LiYSe2 (lithium yttrium selenide) (#141) (cell parameters taken from LiYS2) was studied in WC, where its computed smallest direct gap equals 1.190 eV.
Within HSEsol, Cd3SnSe4 (cadmium tin selenide) (#121) (remark: doubtful: the cell is unstable against strain in DFT) is found to have an elastic stiffness constant C11 of 58.15 GPa, an elastic stiffness constant C12 of 45.91 GPa, an elastic stiffness constant C13 of 45.38 GPa, an elastic stiffness constant C33 of 57.40 GPa and an elastic stiffness constant C44 of -14.62 GPa.
Ga5Al2P3Sb4 (#160) was studied in r2SCAN+SOC, where its atomic volume equals 25.1 Å³/atom.
Experiment gives PtO2 (phase not stated) a formation enthalpy of -133.3 kJ/mol. platinum dioxide (#166) was studied in r2SCAN+D3(BJ), where its E_f equals -0.56 eV/atom.
Within r2SCAN+D3(BJ), Ba3CdO4 (barium cadmium oxide) (#65) is found to have an electron effective mass m* of 0.35 mₑ.
Within r2SCAN, Si9Ge3N16 (#1) is found to have a static εr of 8.0.
Measurements on NbPd3 (I4/mmm) find a volume of 14.90 Å³/atom (diffraction). Within r2SCAN, D022 NbPd3 (I4/mmm) is found to have an atomic volume of 15.3 Å³/atom.
Within SCAN, Al2LaInSi (I4mm) is found to have a DOS within ~0.2 eV of EF of 0.391 states/eV per atom.
Within PBEsol, intermetallic Sc5RuAl4 (#123) is found to have a bulk modulus of 93 GPa.
V3PtN (vanadium platinum nitride) (#221) was studied in LDA, where its DOS within ~0.2 eV of EF equals 0.871 states/eV per atom, its G_VRH equals 144.8 GPa, its Young's modulus (Voigt–Reuss–Hill average) equals 371.7 GPa, its elastic stiffness constant C11 equals 514.9 GPa, its elastic stiffness constant C12 equals 171.4 GPa and its elastic stiffness constant C44 equals 129.2 GPa.
Within MACE-MPA-0 (machine-learned potential), NiV2Te4 (nickel vanadium telluride) (#12) is found to have an atomic volume of 22.3 Å³/atom.
Within EAM (force field), intermetallic Ta10MoW (#12) ((001) in-plane biaxial strain of -1.5%) is found to have a lowest optical-branch frequency at the BZ center (negative for an imaginary mode) of 70.01 cm⁻¹.
NaLaTiO4 (P4/nmm) was studied in SOGGA11, where its computed bandgap energy equals 2.62 eV.
Cr3N (chromium nitride) (#182) ((0001) in-plane biaxial strain of -4.5%) was studied in LDA, where its DOS within ~0.2 eV of EF equals 0.890 states/eV per atom, its ΔE vs. the undeformed cell equals 68.52 meV per atom and its average in-plane normal stress (+ tensile, − compressive) equals -26.06 GPa.
Within PET-MAD-S 1.6+D3(BJ) (machine-learned potential), GaAlN2 (gallium aluminum nitride) (#123) (under uniaxial strain of +1.5% in the [100] direction) is found to have an average lattice thermal conductivity at 300 K of 20.45 W/(m K), an in-plane (⊥ c) lattice thermal conductivity at 300 K of 21.87 W/(m K), a κL along the c axis at 300 K of 17.59 W/(m K) and a Tr(κL)/3 at 300 K with zero isotopic mass variance of 20.59 W/(m K).
Within HISS, NaLiCuPS4 (#82) ((001) in-plane biaxial strain of -0.8%) is found to have a computed smallest direct gap of 3.956 eV.
Hf3TaRh4 (Cm) was studied in optB88-vdW, where its DOS within ~0.4 eV of EF equals 0.642 states/eV per atom.
L21 FeCo2Ge (under uniaxial strain of -1.2% in the [110] direction) was studied in MS-PBEl, where its computed bandgap energy equals 0.00 eV.
intermetallic Al4Sn (#87) was studied in LDA (VWN), where its DOS within ~0.2 eV of EF equals 0.431 states/eV per atom.
Within r2SCAN, intermetallic LaPt5Al2 (#139) is found to have a DOS within ~0.2 eV of EF of 0.270 states/eV per atom, a G_VRH of 44.78 GPa, a Young's modulus (Voigt–Reuss–Hill average) of 123.2 GPa, an elastic stiffness constant C11 of 237.5 GPa, an elastic stiffness constant C12 of 135.5 GPa and an elastic stiffness constant C13 of 133.5 GPa.
Within r2SCAN, intermetallic Ni6InSn (#187) is found to have an E_f of -0.09 eV/atom.
Within PBEsol, intermetallic Y2CuAl3 (#156) is found to have a resistivity ρ at 300 K of 40.3 μΩ cm.
AlB4N5 (#160) ((0001) in-plane biaxial strain of +0.5%) was studied in r2SCAN, where its out-of-plane strain ε⊥ for the (0001) orientation equals -0.098 %.
Within PBEsol, Ga4PBi3 (#160) is found to have a computed bandgap energy of 0.00 eV.